Simulation summary

We ran PBEsol on hexagonal zinc telluride in P63mc, hexagonal ([1-100]–[11-20] shear strain: +5.4%) and found that its calculated min. direct gap is 1.132 eV. Experiment gives ZnTe (P63mc) a band gap of 2.3 eV (nanostructure, micro-photoluminescence of single nanowires at room temperature).
We ran r²SCAN on cubic ZnBe3Se4 in P-43m, cubic (8 GPa) and found that its calculated min. direct gap is 2.989 eV.
We ran HSE06 on 2H-tungsten(IV) telluride in P63/mmc, hexagonal (under biaxial strain of +0.8% in the (0001) plane) and found that its calculated min. direct gap is 1.245 eV.
We ran rSCAN on trigonal SrBaLi2As2 in P-3m1, trigonal (cell parameters taken from Li2BaSrP2) and found that its calculated min. direct gap is 1.331 eV.
We ran HSE03 on rhombohedral RbICl2 (rubidium dichloroiodate) in R-3m, rhombohedral and found that its calculated min. direct gap is 3.494 eV and its hole effective mass (harmonic mean over directions) is 1.455 m_0.
When tetragonal B2NAs in P-4m2, tetragonal (5 GPa) is calculated with ωB97X, the calculated min. direct gap is 5.570 eV.
We ran HSE06 on wulfenite (lead molybdenum oxide) (6 GPa) and found that its calculated min. direct gap is 3.475 eV.
When tetragonal CdMgCs2As2 in P-4m2, tetragonal is calculated with HSE06, the calculated min. direct gap is 1.320 eV.
When CaCuAs in P63/mmc is calculated with HSE06, the calculated min. direct gap is 1.191 eV.
We ran r²SCANh on FrLuTe2 in P63/mmc and found that its calculated min. direct gap is 2.501 eV.
We ran r²SCAN on tetragonal CdAs2 (cadmium diarsenide) in I4122, tetragonal (uniaxial strain ∥ [110]: -2.25%, transverse dimensions constant) and found that its calculated min. direct gap is 1.172 eV.
We ran HISS+SOC on MoSSe in Cm (+0.75% biaxial strain in the (100) plane) and found that its calculated min. direct gap is 1.759 eV.
When hexagonal ScCsS2 in P63/mmc, hexagonal is calculated with HSE06, the calculated min. direct gap is 3.501 eV.
We ran PBEsol on Ag2SbAlTe4 in I-4 and found that its calculated min. direct gap is 0.925 eV.
We ran GLLB-SC on zinc-blende indium monophosphide (under biaxial strain of +2% in the (110) plane) and found that its calculated min. direct gap is 0.982 eV. Measurements on unstrained InP (zincblende, F-43m) find a band gap of 1.42 eV (direct).
When tetragonal InTaO4 (indium orthotantalate) in I41/a, tetragonal is calculated with HISS, the calculated min. direct gap is 5.311 eV.
When orthorhombic AcBr2I in Cmcm, orthorhombic (uniaxial strain ∥ [010]: +3%, transverse dimensions constant) is calculated with PBE0, the calculated min. direct gap is 4.660 eV.
We ran HSE06 on trigonal Be2LiKAs2 in P-3m1, trigonal and found that its calculated min. direct gap is 2.284 eV.
We ran HSE06 on α-silver aluminium oxide ([0001]–[11-20] shear strain: +1.5%) and found that its calculated min. direct gap is 4.155 eV.
When hexagonal IrNaTe2 in P63/mmc, hexagonal is calculated with LDA, the calculated min. direct gap is 0.564 eV.
When tetragonal CaRbH2F in P4/mmm, tetragonal is calculated with HSE06, the calculated min. direct gap is 4.254 eV.
We ran optB88-vdW on orthorhombic ZnMg2O3 in Immm, orthorhombic and found that its calculated min. direct gap is 3.396 eV.
When rhombohedral Pt2Zr2GeC in R3m, rhombohedral is calculated with r²SCAN, the calculated min. direct gap is 0.400 eV.
We ran B3PW91 on rhombohedral Ge5SiN8 in R-3m, rhombohedral and found that its calculated min. direct gap is 3.848 eV.
When monoclinic ZnHgBe2S4 in Cm, monoclinic (cell parameters taken from Be2HgZnSe4) is calculated with DD-RSH-CAM, the calculated min. direct gap is 2.824 eV.
We ran TM on trigonal SnHfSSe3 in P3m1, trigonal (1.5 GPa) and found that its calculated min. direct gap is 1.127 eV.
We ran r²SCAN on rhombohedral MoZn3O6 in R3, rhombohedral and found that its calculated min. direct gap is 2.100 eV.
When rhombohedral LiAsSe2 in R3m, rhombohedral is calculated with HSE06, the calculated min. direct gap is 1.722 eV. In experiments on LiAsSe2 (Cc), the band gap is 1.06 eV (powder).
When 8H-ZnS in P63mc (+0.8% biaxial strain in the (11-20) plane) is calculated with GW (G₀W₀@r²SCAN), the calculated min. direct gap is 3.549 eV. When unstrained ZnS (8H, P63mc) is measured, the band gap is 3.83 eV.
We ran HSE06 on zinc-blende aluminum monophosphide in F-43m, cubic (under biaxial strain of +0.5% in the (110) plane) and found that its calculated min. direct gap is 4.150 eV. In experiments on unstrained AlP (cubic, F-43m), the smallest direct gap is 3.6 eV (4.2 K, at Γ point).
We ran HSE06 on orthorhombic HfSi2GeO8 in Cmm2, orthorhombic and found that its calculated min. direct gap is 4.653 eV.
We ran DSH on hexagonal NaYO2 (sodium yttrium oxide) in P63/mmc, hexagonal (+1% [11-20] uniaxial strain) and found that its calculated min. direct gap is 7.267 eV.